{"formula": "Ac3AlSe6", "sg": "Cmc21", "xc": "r2SCAN+rVV10", "calculated Eg (direct) [eV]": 2.41}
{"formula": "geikielite (MgTiO3)", "sg": "R-3", "xc": "PBE0", "calculated Eg (direct) [eV]": 6.16, "crystallographic density Dx [g cm⁻³]": 3.92, "energy relative to competing phases [meV per atom]": -10, "observed": "band gap 3.7 eV (geikielite), density 3.91 g/cm³ (298 K)"}
{"formula": "In2SbAs", "sg": "P-4m2", "xc": "hybrid DFT (HSE06)", "calculated Eg (direct) [eV]": 0.14, "calculated Eg (with SOC) [eV]": 0.00, "observed": "InAs0.50Sb0.50 (alloy, zinc blende, F-43m): band gap 0.11 eV (film, 5 K, magneto-infrared transmission)"}
{"formula": "kotoite (Mg3(BO3)2)", "xc": "hybrid DFT (HSE06)", "calculated Eg (direct) [eV]": 7.62}
{"formula": "KCeAuS3", "sg": "Cmcm", "xc": "hybrid DFT (HSE06)", "calculated Eg (direct) [eV]": 1.95}
{"formula": "Al2SnTe", "sg": "I-42d", "xc": "hybrid DFT (HSE06)", "calculated Eg (direct) [eV]": 1.71}
{"formula": "ilmenite NiTiO3", "xc": "hybrid DFT (HSE06)", "calculated Eg (direct) [eV]": 4.23}
{"formula": "CdAuO2", "sg": "P-1", "xc": "HSEsol", "calculated Eg (direct) [eV]": 2.63, "calculated Eg (with SOC) [eV]": 2.20, "crystallographic density Dx [g cm⁻³]": 10.12, "energy relative to competing phases [meV per atom]": 57}
{"formula": "KGdTe2", "sg": "R-3m", "xc": "hybrid DFT (HSE06)", "calculated Eg (direct) [eV]": 2.00, "calculated Eg (with SOC) [eV]": 1.74}
{"formula": "CdSnP2 chalcopyrite", "xc": "hybrid DFT (HSE06)", "calculated Eg (direct) [eV]": 1.17, "calculated Eg (with SOC) [eV]": 1.16, "crystallographic density Dx [g cm⁻³]": 4.77, "energy relative to competing phases [meV per atom]": -17, "observed": "band gap 1.2 eV, band gap 1.17 eV (chalcopyrite), density 4.853 g/cm³ (chalcopyrite, X-ray)"}
{"formula": "Cu2TcBr6", "sg": "P21/c", "xc": "hybrid DFT (HSE06)", "calculated Eg (direct) [eV]": 1.58}
{"formula": "K2Hg3Ge2S8", "sg": "C2", "xc": "r2SCAN+rVV10", "calculated Eg (direct) [eV]": 2.29}
{"formula": "sulvanite-type Cu3NbSe4", "xc": "hybrid DFT (HSE06)", "calculated Eg (direct) [eV]": 2.79, "calculated Eg (with SOC) [eV]": 2.23, "crystallographic density Dx [g cm⁻³]": 5.26, "energy relative to competing phases [meV per atom]": -132, "observed": "smallest direct gap 2.45 eV (powder, optical absorption), band gap 2.17 eV (powder, diffuse reflectance edge)"}
{"formula": "Ba3CeTe7", "sg": "Imm2", "xc": "hybrid DFT (HSE06)", "calculated Eg (direct) [eV]": 0.85}
{"formula": "Ca2Ga2O5", "sg": "Pbca", "xc": "hybrid DFT (HSE06)", "calculated Eg (direct) [eV]": 4.94}
{"formula": "Cs2Ti5O11", "sg": "C2/m", "xc": "r2SCANh", "calculated Eg (direct) [eV]": 4.43, "calculated Eg (with SOC) [eV]": 4.39, "crystallographic density Dx [g cm⁻³]": 4.03, "energy relative to competing phases [meV per atom]": 0}